Formula & Space group & System & Method & Remark & Result & experiment \\
\hline
hexagonal Au₃Rh₂Y₃ & #189 & - & r²SCAN & - & a-axis lattice constant 7.200 Å; c-axis length 3.682 Å; crystallographic density D_x 10.68 g/cm3; mean distance to the closest neighbouring atom 2.848 Å; shortest nearest-neighbor distance 2.839 Å & - \\
epsilon-elemental iron & - & substitutional Ge, 1 in 36 & r²SCAN & - & a-axis lattice constant 2.536 Å; c-axis length 4.388 Å; doped-site bond distance d_avg, averaged over the 12 nearest neighbours 2.595 Å; relative variation of the volume per atom 23.96 % & - \\
orthorhombic arsenic dioxide & #62 & - & HSE06+D3 & - & a-axis lattice constant 8.751 Å; length of lattice vector b 5.249 Å; c-axis length 7.317 Å; crystallographic density D_x 4.226 g/cm3; mean distance to the closest neighbouring atom 1.704 Å; mean interlayer spacing ⟨d⟩ 4.375 Å & a = 8.597, b = 5.235, c = 7.269 Å (diffraction, on the paper's own axes) \\
tetragonal Al₄Ru₅W & #123 & - & r²SCAN & - & a-axis lattice constant 3.002 Å; c-axis length 15.10 Å; crystallographic density D_x 9.732 g/cm3; mean distance to the closest neighbouring atom 2.585 Å; shortest nearest-neighbor distance 2.539 Å & - \\
tetragonal Co₄Mn₅Ni & #123 & - & r²SCAN & - & a-axis lattice constant 2.854 Å; c-axis length 14.31 Å; crystallographic density D_x 8.103 g/cm3; mean distance to the closest neighbouring atom 2.470 Å; average distance d_avg from Ni to the 8 nearest atoms 2.510 Å & - \\
tetragonal CaCsF₂H & #123 & substitutional Na impurity at the Ca site, 1 in 6 & r²SCAN & - & a-axis lattice constant 4.515 Å; c-axis length 4.558 Å; doped-site bond distance d_avg, averaged over the 6 nearest neighbours 2.334 Å; relative variation of the volume per atom -0.419 % & - \\
orthorhombic AsGaIn₃P₃ & #38 & - & r²SCAN & - & a-axis lattice constant 4.137 Å; length of lattice vector b 8.255 Å; c-axis length 11.70 Å & - \\
monoclinic Hf₃S₈Ti & #3 & - & r²SCAN & - & a-axis lattice constant 5.679 Å; length of lattice vector b 7.168 Å; c-axis length 6.284 Å & - \\
orthorhombic BiHfZr & #62 & - & r²SCAN & - & a-axis lattice constant 7.510 Å; length of lattice vector b 3.953 Å; c-axis length 9.501 Å & - \\
tetragonal AlFO₄Sr₃ & #140 & substitutional Ge impurity at the Al site, 1 in 4 & r²SCAN & - & a-axis lattice constant 6.784 Å; c-axis length 11.30 Å; doped-site bond distance d_avg, averaged over the 4 nearest neighbours 1.908 Å; relative variation of the volume per atom 1.739 % & - \\
tetragonal AlGa₆La & #123 & substitutional Tl impurity at the Al site, 1 in 4 & r²SCAN & - & a-axis lattice constant 4.708 Å; c-axis length 7.360 Å; doped-site bond distance d_avg, averaged over the 8 nearest neighbours 2.805 Å; relative variation of the volume per atom 2.161 % & - \\
Rh2O3(II)-type Fe2O3 & Pbcn & Cl substituting for O (site 1 of 2), 1 in 24 & r²SCAN & doubtful: the run may have ended in a false, metastable or unconverged electronic or spin state & a-axis lattice constant 7.316 Å; length of lattice vector b 5.106 Å; c-axis length 5.265 Å; doped-site bond distance d_avg, averaged over the 4 nearest neighbours 2.293 Å; relative variation of the volume per atom -1.893 % & - \\
tetragonal PtRh₂Ru & #139 & substitutional Zn impurity at the Pt site, 12.5% Zn & r²SCAN & - & a-axis lattice constant 3.818 Å; c-axis length 7.666 Å; doped-site bond distance d_avg, averaged over the 12 nearest neighbours 2.701 Å; relative variation of the volume per atom -0.355 % & - \\
orthorhombic Ag₃Ba₅ & #69 & - & GGA-PBEsol & - & a-axis lattice constant 12.23 Å; length of lattice vector b 12.24 Å; c-axis length 16.39 Å & - \\
tetragonal HfN₄TiZr₂ & #99 & - & r²SCAN & - & a-axis lattice constant 3.187 Å; c-axis length 8.977 Å; crystallographic density D_x 8.466 g/cm3; mean distance to the closest neighbouring atom 2.186 Å; shortest nearest-neighbor distance 2.138 Å & - \\
trigonal Ba₃O₉PbTi₂ & #164 & - & r²SCAN & - & a-axis lattice constant 5.774 Å; c-axis length 7.090 Å & - \\
sinoite (disilicon dinitride oxide) & - & substitutional Sn impurity at the Si site, 1 in 16 & HSE & - & a-axis lattice constant 8.965 Å; length of lattice vector b 5.547 Å; c-axis length 4.903 Å; doped-site bond distance d_avg, averaged over the 4 nearest neighbours 1.965 Å; relative variation of the volume per atom 2.540 % & - \\
orthorhombic SbSc₅Si₂ & #69 & substitutional Ti impurity at the Sc site (9-fold site), 1 in 20 & r²SCAN & - & a-axis lattice constant 10.08 Å; length of lattice vector b 10.11 Å; c-axis length 12.91 Å; doped-site bond distance d_avg, averaged over the 9 nearest neighbours 2.997 Å; relative variation of the volume per atom -1.098 % & - \\
cubic CoGaSc₂ & #225 & - & GGA-PBEsol & not the ground state & a-axis lattice constant 6.398 Å; crystallographic density D_x 5.542 g/cm3; mean distance to the closest neighbouring atom 2.771 Å; shortest nearest-neighbor distance 2.771 Å & - \\
orthorhombic tungstia & #19 & substitutional Mo impurity at the W site, 1 in 8 & GGA-PBEsol & doubtful: the cells may differ in a second way, such as a distortion that only some of them made, so their differences needn't come from the stated change & a-axis lattice constant 5.445 Å; length of lattice vector b 5.455 Å; c-axis length 7.408 Å; relative variation of the volume per atom 0.825 % & - \\
tetragonal HfRhScZn & #99 & substitutional Al impurity at the Zn site, 1 in 8 & r²SCAN & - & a-axis lattice constant 3.268 Å; c-axis length 6.602 Å; doped-site bond distance d_avg, averaged over the 8 nearest neighbours 2.895 Å; relative variation of the volume per atom 0.479 % & - \\
wurtz-kesterite GeLi₂Se₄Zn & - & substitutional Pb impurity at the Li site (site 1 of 2), 1 in 8 & r²SCAN & - & a-axis lattice constant 6.615 Å; length of lattice vector b 6.902 Å; c-axis length 10.76 Å; doped-site bond distance d_avg, averaged over the 4 nearest neighbours 2.947 Å; relative variation of the volume per atom 3.778 % & - \\
tetragonal Sc₃Y₂ & #139 & - & GGA-PBEsol & - & a-axis lattice constant 3.363 Å; c-axis length 23.34 Å; crystallographic density D_x 3.935 g/cm3; mean distance to the closest neighbouring atom 3.270 Å; shortest nearest-neighbor distance 3.209 Å & - \\
cubic CoFeGaHf & #216 & - & r²SCAN & - & a-axis lattice constant 5.958 Å & - \\